{"compound": "Ag6InSn", "space_group": "P4/mmm", "method": "BLYP", "computed E_gap [eV]": 0.00}
{"compound": "Ag7LiO4", "space_group": "C2/m", "method": "DFT-PBEsol", "computed E_gap [eV]": 0.51}
{"compound": "AlAs", "space_group": "Pa-3", "measured": "AlAs (cubic, F-43m): band gap = 2.16 eV (indirect)", "method": "hybrid DFT (HSE06)", "computed E_gap [eV]": 0.99}
{"compound": "As2In3P", "space_group": "I-4m2", "measured": "As2In3P (alloy, F-43m): band gap = 0.7 eV (0 K, transmission edge and photoluminescence)", "method": "hybrid DFT (HSE06)", "computed E_gap [eV]": 0.70}
{"compound": "Ga2AlN3", "space_group": "P3m1", "measured": "Ga2AlN3 (alloy, P63mc): band gap = 4.09 eV (film, photoluminescence peak)", "method": "GW (G₀W₀@PBEsol)", "computed E_gap [eV]": 3.84}
{"compound": "Ca2F6Sr", "space_group": "P-3m1", "system": "-3.6% equibiaxial strain in (0001), other strain components zero", "method": "DFT-PBE", "computed E_gap [eV]": 7.24}
{"compound": "CoIrPtRuSi8", "space_group": "Pmm2", "system": "+2.4% (001) biaxial strain", "method": "DFT (r2SCAN)", "computed E_gap [eV]": 0.00}
{"compound": "Li2TaNbO6", "space_group": "R3", "method": "DFT-PBEsol", "computed E_gap [eV]": 3.56}